r²SCAN gives La3Mg3PdPt2 [P-62m] a formation energy per atom of -0.9 eV/atom.
PBEsol+U gives CuAu-ordered CuInS2 [P-4m2] a calculated largest gap near EF of 0.421 eV and a calculated HOMO-LUMO gap of 0.421 eV. In experiments on CuInS2 (I-42d), the band gap is 1.5 eV (optical absorption and thermoreflectance).
MACE-MPA-0 (machine-learned potential) gives CdInLiSe3(010) surface [Cm] (6.3 Å film) a surface energy σ of 0.4 J/m^2.
sX-LDA predicts that Sr3Ca2Sb3 [P63/mcm] has an electronic DOS in a window of about ±0.4 eV centered on the Fermi energy of 0.302 states/eV per atom.
HSE06 gives Ir5Nb4V(110) surface [P4/mmm] (4.0 Å film) a vacuum work function of 4.4 eV.
HSE06 predicts that a neutral arsenic vacancy (site 3 of 4) in a sheet of As2Si (48-atom cell, As-rich) has a ΔEf of 2.3 eV.
optB88-vdW predicts that cobalt replacing manganese in AlMn2 [I4/mmm] (1 in 18) (remark: doubtful: it includes the strain energy of another functional's geometry) has a ΔE_sub of 0.2 eV.
BEEF-vdW gives a (110)-oriented film of Ag3Al2Cu (about 9 Å thick (on the ordered crystal's own axes), with Au for the outermost Ag) (remark: doubtful) an electronic DOS in a window of about ±0.2 eV centered on the Fermi energy of 0.303 states/eV per atom.
r²SCAN predicts that a neutral nitrogen vacancy (site 8 of 8) in Ga3In3N8Sc2 [Cm] (32-atom cell) has a mean outward displacement of first-shell atoms from the defect site of -0.056 Å and a maximum host-atom displacement of 0.232 Å.
PBEsol gives Ni4Rh3 [I4/mmm] a net spin moment of 0.5 μ_B/atom.
HSE06+D3(BJ) gives a neutral bromine vacancy (next to 1 Cd and 2 Sn) in Br6Cd2Sn [C2/m] (36-atom cell) a calculated largest gap near EF of 1.513 eV, a calculated HOMO-LUMO gap of 0.834 eV, a M_tot per cell of 1 μB and a maximum spin magnetic moment on a single atom of 0.177 μB.
r2SCAN+SOC predicts that ordered Ba0.5Sr0.25Ca0.25(110) surface [F-43m] (13.3 Å film) has a surface energy σ of 0.4 J/m^2.
r2SCAN-L predicts that ordered Sc1.5In0.5N [P6_3/mmc] (remark: doubtful) has an electronic DOS in a window of about ±0.4 eV centered on the Fermi energy of 0.346 states/eV per atom.
SevenNet-l3i5 (machine-learned potential) gives BaGaPt [P4/nmm] a second-order elastic constant C44 of 16.53 GPa, a Poisson's ratio from the Hill-averaged bulk and shear moduli of 0.399, a longitudinal sound velocity vl (polycrystalline) of 2.897 km s⁻¹, a speed of sound (shear waves, polycrystal) of 1.186 km s⁻¹ and an elastic-constant Debye temperature TD of 136.1 K.
r2SCAN+D3(BJ) gives Cd4S4SeZn [Imm2] a V/N of 24 Å3/atom.
optB88-vdW predicts that a neutral Ta-on-In antisite in Ta2NbIn2S6 [C2] (33-atom cell) has an electronic DOS in a window of about ±0.4 eV centered on the Fermi energy of 0.380 states/eV per atom.
TM gives the (110) surface of PdAl4Si [I41/amd] (8.4 Å film) an electronic DOS in a window of about ±0.2 eV centered on the Fermi energy of 0.360 states/eV per atom.
PBEsol+D3(BJ) gives AuF2 [Cmce] an electronic DOS in a window of about ±0.4 eV centered on the Fermi energy of 0.404 states/eV per atom.
HSEsol predicts that AlAu2Sr2(100) surface [Fdd2] (10.8 Å film) has a calculated bandgap energy of 0.0 eV.
MS0 predicts that a neutral P interstitial in HfZrAsP [R3m] (28-atom cell, from the pure elements) (remark: doubtful: it includes the strain energy of another functional's geometry) has a ΔEf of 3.1 eV.
TM gives indium replacing germanium in CGeSi12 [R3m] (1 in 4) (remark: doubtful: it includes the strain energy of another functional's geometry) a ΔE_sub of 1.6 eV.
HSE06 gives O7Sr2Ta2 [C2/m] a calculated bandgap energy of 6.1 eV. When O7Sr2Ta2 (Cmcm) is measured, the band gap is 4.6 eV (powder).
r2SCAN+D3(BJ) gives AgSSrTe2Y(010) surface [Cmcm] (21.4 Å film) (remark: doubtful: it includes the strain energy of another functional's geometry) a surface energy σ of 0.7 J/m^2.
vdW-DF3-opt1 predicts that AsCuOPd(100) surface [P4/nmm] (7.8 Å film) has an electronic DOS in a window of about ±0.2 eV centered on the Fermi energy of 0.477 states/eV per atom.
LDA predicts that the (100) surface of CsCuF3 [P4/mbm] (9.7 Å film) (remark: doubtful) has a vacuum work function of 6.1 eV.
DD-RSH-CAM predicts that rubidium replacing potassium in IKO3 [R3c] (1 in 6) has a calculated largest gap near EF of 5.598 eV and a calculated HOMO-LUMO gap of 5.598 eV. As measured, undoped IKO3 (P1) has an optical gap of 4.02 eV (single crystal, 298 K, optical absorption edge).
r2SCAN+SOC gives zinc replacing aluminum in AlCuPt2 [P4/mmm] (1 in 8) (remark: doubtful: it includes the strain energy of another functional's geometry) a ΔE_sub of 1.1 eV.
MACE-MPA-0 (machine-learned potential) gives tellurium replacing silicon in wurtzite-stannite Cu2HgS4Si (1 in 4) a ΔE_sub of 3.1 eV.
r²SCAN predicts that GeLa8Se7 [I4/mmm] has a lattice parameter a of 8.673 Å and a unit-cell parameter c of 12.28 Å.
WC gives I6NbRb2 [Fm-3m] an electronic DOS in a window of about ±0.4 eV centered on the Fermi energy of 0.711 states/eV per atom.
r2SCAN+D3(BJ) predicts that scheelite-type O4ScV(001) surface (7.9 Å film) has a surface energy σ of 0.9 J/m^2.
r²SCAN predicts that Cl4SrZn(001) surface [I4_1/a] (3.6 Å film) has a CBM depth below vacuum of 2.4 eV.